{"compound": "Ta3Fe", "space_group": "Cmcm", "method": "r²SCAN", "formation energy [eV/atom]": 0.1}
{"compound": "SrCuGaN (strontium copper gallium nitride)", "space_group": "No. 129", "method": "mBEEF", "remark": "doubtful: it includes the strain energy of another functional's geometry", "formation energy [eV/atom]": -0.5}
{"compound": "AgScS2 (silver scandium sulfide)", "space_group": "No. 122", "method": "PBEsol", "formation energy [eV/atom]": -1.1}
{"compound": "AsBiSc2", "space_group": "No. 166", "method": "r²SCAN", "formation energy [eV/atom]": -1.2}
{"compound": "Zn2C3", "space_group": "C2/m", "method": "vdW-DF2", "remark": "doubtful: this method may have relaxed the cell to another structure than the given one", "formation energy [eV/atom]": 0.4}
{"compound": "TiCo2Si (titanium cobalt silicide)", "space_group": "No. 225", "method": "vdW-DF-cx", "remark": "doubtful: it includes the strain energy of another functional's geometry", "formation energy [eV/atom]": -0.7, "lab value": "formation enthalpy -245 kJ/mol, or -0.636 eV per atom (give or take 0.018, at 298 K, by direct synthesis calorimetry)"}
{"compound": "LaScZr2P4 (lanthanum scandium zirconium phosphide)", "space_group": "No. 10", "system": "SL with (m, n) = (1, 1)", "method": "SG4", "formation energy [eV/atom]": -1.5}
{"compound": "ordered Hf0.5Ti0.5S2", "space_group": "No. 187", "system": "SL with (m, n) = (1, 1)", "method": "RPA@r2SCAN", "formation energy [eV/atom]": -1.4}
{"compound": "SrNiRuSi2 (strontium nickel ruthenium silicide)", "space_group": "No. 119", "method": "PBEsol", "formation energy [eV/atom]": -0.6}
{"compound": "LiIr2Si (lithium iridium silicide)", "space_group": "No. 225", "method": "PBEsol", "formation energy [eV/atom]": -0.7}
{"compound": "HfZrGe4", "space_group": "Amm2", "system": "1 + 1 superlattice", "method": "PET-MAD-S 1.6 (machine-learned potential)", "formation energy [eV/atom]": -0.6}
{"compound": "ZrCuSiAs-type LaZnAsO", "space_group": "P4/nmm", "method": "SevenNet-l3i5 (machine-learned potential)", "formation energy [eV/atom]": -1.9}